compound	space group	system	theory	remark	result	measured
CuAgIn₅Sn	P4mm	1 + 1 superlattice	r2SCAN meta-GGA	-	E_form 0.06 eV atom⁻¹	-
silver aluminium telluride (AgAlTe₂)	P3m1	-	GGA-PBEsol	-	lattice parameter a 4.400 angstrom; c-axis length 7.236 angstrom; crystallographic density D_x 5.338 g/cm3; nearest-neighbor distance averaged over all atoms 2.625 angstrom; average distance between Al and its 4 nearest neighbours 2.708 angstrom	-
ordered InP₀.₅Sb₀.₅	P4̄m2	-	GGA-PBEsol	-	cell volume per atom 29.8 Å³ per atom	-
Y₂Ir₂MgAl	Pmma	1 + 1 superlattice	GGA-PBEsol	-	average distance between Mg and its 6 nearest neighbours 2.712 angstrom	-
hafnium orthosilicate (HfSiO₄)	Cmmm	-	GGA-PBE	doubtful: it includes the strain energy of another functional's geometry	E_form -2.95 eV atom⁻¹	HfSiO4 (I41/amd): formation enthalpy -2050 kJ/mol (powder, 298 K, drop solution calorimetry)
SrSeS	Cmme	2 + 2 superlattice	optB88-vdW	-	calculated energy gap 0.95 eV	-
ordered GeS₀.₅Te₀.₂₅Se₀.₂₅	Pm	1 + 1 superlattice	rVV10	-	average distance between Te and its 3 nearest neighbours 2.799 angstrom; average distance between Se and its 3 nearest neighbours 2.632 angstrom	-
InAlO₃	P6₃/mmc	-	GGA-PBEsol	-	E_form -2.38 eV atom⁻¹	-
ZnHfO3	R-3c	-	GGA-PBEsol	-	crystallographic density D_x 8.267 g/cm3; nearest-neighbor distance averaged over all atoms 1.949 angstrom; lattice parameter a 5.311 angstrom; c-axis length 14.40 angstrom; average distance between Zn and its 3 nearest neighbours 1.915 angstrom	-
MoTeSe	R3m	-	PBE+D3(BJ)	-	second-order elastic constant C33 62.11 GPa; second-order elastic constant C44 27.64 GPa; ν_VRH 0.202	-
ordered In₀.₅Ga₀.₅Se	-	two-dimensional crystal	PBE+D3(BJ)	-	lattice parameter a 3.897 angstrom; nearest-neighbor distance averaged over all atoms 2.575 angstrom; thickness between the outermost atoms 5.128 angstrom	-
Sn2SiGeC4	P3m1	1 + 1 superlattice	PBEsol+D3(BJ)	-	directional harmonic mean hole mass ⟨1/m_h*⟩⁻¹ 0.388 mₑ	-